DFT results

[r2SCAN+rVV10] KLu2Te6 in No. 99: calculated density = 6.92 g/cm³, energy above the lowest-energy combination of other phases = 106 meV/atom, cohesion energy = 3.82 eV atom⁻¹, electronic DOS g(EF) = 0.16 per eV per atom
[DFT-r2SCAN] Pb3O4 in Pbam: ε_inf = 5.91, wavenumber of the softest optical phonon = 31 cm⁻¹, highest Γ-point phonon frequency including LO–TO splitting = 518 cm⁻¹
[DFT-HSE06] NaSnAs in Pca21: calculated Eg = 0.92 eV; vs experimental value: NaSnAs (P63mc): band gap 0.65 eV (powder, diffuse reflectance)
[r2SCAN+rVV10] ordered Cs0.75Rb0.25Ag in No. 229: formation enthalpy = 0.16 eV atom⁻¹